{"formula": "α-CsSO2F", "sg": "Pnma, #62", "case": "(001) biaxial strain, ε = -3%", "xc": "PBE0@PBE", "computed band gap [eV]": 6.97}
{"formula": "AgAlTe2", "sg": "Amm2, #38", "case": "under 1 GPa pressure", "xc": "DFT (LDA)", "computed band gap [eV]": 0.00, "expt.": "AgAlTe2 (chalcopyrite, I-42d) at ambient pressure: band gap = 2.27 eV (300 K)"}
{"formula": "TaRuCoAl", "sg": "P4mm, #99", "case": "under 2 GPa pressure", "xc": "DFT (LDA)", "computed band gap [eV]": 0.00}
{"formula": "HfTi7Si8", "sg": "Pm", "case": "+0.5% uniaxial strain along [010]", "xc": "DFT-r2SCAN", "computed band gap [eV]": 0.00}
{"formula": "alpha-GeTe", "sg": "R3m, #160", "case": "(11-20) biaxial strain, ε = -0.5%", "xc": "HSE06@PBE", "computed band gap [eV]": 0.56, "expt.": "unstrained GeTe (R3m): optical gap = 0.8 eV (crystalline, approximate absorption edge, probably Burstein-shifted above the true gap)"}
{"formula": "SnPtSe4", "sg": "P2/m, #10", "xc": "DFT (LDA)", "computed band gap [eV]": 0.27}
{"formula": "PdPtTe2", "sg": "P-3m1, #164", "case": "under 3 GPa pressure", "xc": "DFT-r2SCAN", "computed band gap [eV]": 0.00}
{"formula": "NaCsGeF6", "sg": "F-43m, #216", "xc": "DFT-r2SCAN", "computed band gap [eV]": 6.80}
{"formula": "Pb2HfSnO6", "sg": "P4/mmm", "xc": "HSE06@PBE", "computed band gap [eV]": 3.59}
{"formula": "TlO4Cl", "sg": "F-43m, #216", "case": "(110) biaxial strain, ε = +2.25%", "xc": "revPBE", "computed band gap [eV]": 4.63}
{"formula": "RbLaZr2O6", "sg": "Amm2", "case": "+2.4% biaxial strain in the (001) plane", "xc": "DFT-PBEsol", "computed band gap [eV]": 3.08}
{"formula": "Ti2WNiSi4", "sg": "Pm, #6", "case": "(001) biaxial strain, ε = +2.4%", "xc": "DFT-PBEsol", "computed band gap [eV]": 0.00}
{"formula": "wurtzite GaN", "sg": "P63mc, #186", "xc": "GW (G₀W₀@PBEsol)", "computed band gap [eV]": 2.85, "expt.": "band gap = 3.39 eV (2H, 300 K)"}
{"formula": "B1 PbTe", "xc": "GW (G₀W₀@PBE)", "computed band gap [eV]": 0.92, "expt.": "band gap = 0.29 eV (bulk)"}
{"formula": "BN", "sg": "P-6m2, #187", "xc": "GW (G₀W₀@PBE)", "computed band gap [eV]": 5.96, "expt.": "optical gap = 6.04 eV (deep-UV cryogenic micro-photoluminescence of the exciton)"}
{"formula": "tetragonal PbTiO3", "sg": "P4mm, #99", "xc": "DFT-r2SCAN", "computed band gap [eV]": 2.12}
{"formula": "Ga6P5As", "sg": "P-4m2, #115", "case": "uniaxial strain ε = +1% along [100]", "xc": "GLLB-SC", "computed band gap [eV]": 2.22}
{"formula": "SnPtS4", "sg": "C2/m, #12", "case": "uniaxial strain ε = +1.5% along [001]", "xc": "PBE+D3(BJ)", "computed band gap [eV]": 0.94}
{"formula": "monoclinic GaAlO3", "case": "uniaxial strain ε = -0.8% along [100]", "xc": "GLLB-SC", "computed band gap [eV]": 6.14, "expt.": "GaAlO3 (alloy, R-3c): band gap = 6.45 eV (film, XPS energy-loss onset)"}
{"formula": "CaFeSn2O6", "sg": "Amm2, #38", "case": "under 8 GPa pressure", "xc": "DFT-PBE", "computed band gap [eV]": 0.00}
{"formula": "Zr2NSe", "sg": "P4/mmm", "case": "on the lattice of Zr2NS", "xc": "optB88-vdW", "computed band gap [eV]": 0.00}
{"formula": "half-Heusler NbFeBi", "sg": "F-43m, #216", "xc": "DFT-HSE06", "computed band gap [eV]": 1.30}
{"formula": "BiSbTe3", "sg": "R3m, #160", "case": "under 2 GPa pressure", "xc": "rev-vdW-DF2", "computed band gap [eV]": 0.00}
{"formula": "orthorhombic GeSe", "case": "(100) plane strained biaxially by +2%, remaining dimensions unchanged", "xc": "HSE06@PBE", "computed band gap [eV]": 1.48, "expt.": "unstrained GeSe (Pnma): band gap = 1.08 eV (powder, optical reflectance)"}